Simulation summary

When Pd3Cu4 (Immm) is calculated with EAM (force field) (remark: doubtful: it relaxed to a cell whose proportions differ from the given one's by over 8%; without LO-TO splitting), the highest-frequency Γ mode without LO–TO splitting is 236 1/cm.
When V2Te (C2/m) is calculated with PET-OMat-S (machine-learned potential) (remark: without LO-TO splitting), the highest-frequency Γ mode without LO–TO splitting is 303 1/cm.
We ran PET-OMat-S (machine-learned potential) on FeIr4Ni4 (I4/mmm) (remark: without LO-TO splitting) and found that its highest-frequency Γ mode without LO–TO splitting is 234 1/cm.
When C28H26Sn2 (P-1) is calculated with SevenNet-0+D3(BJ) (machine-learned potential) (remark: without LO-TO splitting), the highest-frequency Γ mode without LO–TO splitting is 3240 1/cm.
When Cd5ZnS5Te (P3m1) is calculated with MACE-MPA-0 (machine-learned potential) (remark: without LO-TO splitting), the highest-frequency Γ mode without LO–TO splitting is 285 1/cm.
We ran PET-OMat-S (machine-learned potential) on NbWAl10 (P312) (remark: without LO-TO splitting) and found that its highest-frequency Γ mode without LO–TO splitting is 372 1/cm.
When Mg2PtO4 (Cmmm) is calculated with DFT (PBEsol) (remark: without LO-TO splitting), the highest-frequency Γ mode without LO–TO splitting is 589 1/cm.
When Rb3TaTe4 (I-43m) is calculated with DFT (PBEsol) (remark: without LO-TO splitting), the highest-frequency Γ mode without LO–TO splitting is 209 1/cm.
When In2SSeTe (Pm) is calculated with PET-OMat-S+D3(BJ) (machine-learned potential) (remark: without LO-TO splitting), the highest-frequency Γ mode without LO–TO splitting is 324 1/cm.
We ran MACE-MPA-0 (machine-learned potential) on IrPd2NiSi4 (Pm) (remark: without LO-TO splitting) and found that its highest-frequency Γ mode without LO–TO splitting is 371 1/cm.
When Mg3RuPd2InGa2 (Amm2) is calculated with PET-MAD-S 1.6 (machine-learned potential) (remark: without LO-TO splitting), the highest-frequency Γ mode without LO–TO splitting is 281 1/cm.
We ran PET-OMat-S (machine-learned potential) on W5Mo7 (P2/m) (remark: without LO-TO splitting) and found that its highest-frequency Γ mode without LO–TO splitting is 248 1/cm.
We ran DFT (PBEsol) on MgTiPd4 (Cmmm) (remark: without LO-TO splitting) and found that its highest-frequency Γ mode without LO–TO splitting is 332 1/cm.
We ran rev-vdW-DF2 on cinnabar-type mercuric selenide (1 GPa) (remark: without LO-TO splitting) and found that its highest-frequency Γ mode without LO–TO splitting is 203 1/cm. Experiment gives HgSe (F-43m) at ambient pressure a highest zone-centre phonon of 132 cm⁻¹ (far-infrared reflectivity).
When NiCr2TiO6 (R3) is calculated with DFT (r2SCAN) (remark: without LO-TO splitting), the highest-frequency Γ mode without LO–TO splitting is 678 1/cm.
We ran PET-OMAD-S (machine-learned potential) on Zr6AgSn (Pm-3) (remark: without LO-TO splitting) and found that its highest-frequency Γ mode without LO–TO splitting is 209 1/cm.
When ZrSi5C6 (P-4m2) is calculated with PET-MAD-S 1.6 (machine-learned potential) (remark: without LO-TO splitting), the highest-frequency Γ mode without LO–TO splitting is 871 1/cm.
When Cd6SSeTe4 (Cm) is calculated with DFT (r2SCAN) (remark: without LO-TO splitting), the highest-frequency Γ mode without LO–TO splitting is 286 1/cm.
When BaSc2HfO6 (P4/mmm) is calculated with MACE-MPA-0+D3(BJ) (machine-learned potential) (remark: without LO-TO splitting), the highest-frequency Γ mode without LO–TO splitting is 861 1/cm.
When RuNi12Ga3 (P4/mmm) is calculated with MACE-MPA-0 (machine-learned potential) (remark: without LO-TO splitting), the highest-frequency Γ mode without LO–TO splitting is 248 1/cm.
When Ga3Al3As4Sb2 (P3m1) is calculated with PET-OMAD-S (machine-learned potential) (remark: without LO-TO splitting), the highest-frequency Γ mode without LO–TO splitting is 356 1/cm.
When Mg3TaAu4 (P4/mmm) is calculated with DFT (PBEsol) (remark: without LO-TO splitting), the highest-frequency Γ mode without LO–TO splitting is 264 1/cm.
When ordered Ga0.625Al0.375Sb (Amm2) is calculated with PET-OMAD-S (machine-learned potential) (remark: without LO-TO splitting), the highest-frequency Γ mode without LO–TO splitting is 322 1/cm.
We ran PET-OMat-S (machine-learned potential) on RhPt3 (Pm-3m) (remark: without LO-TO splitting) and found that its highest-frequency Γ mode without LO–TO splitting is 194 1/cm.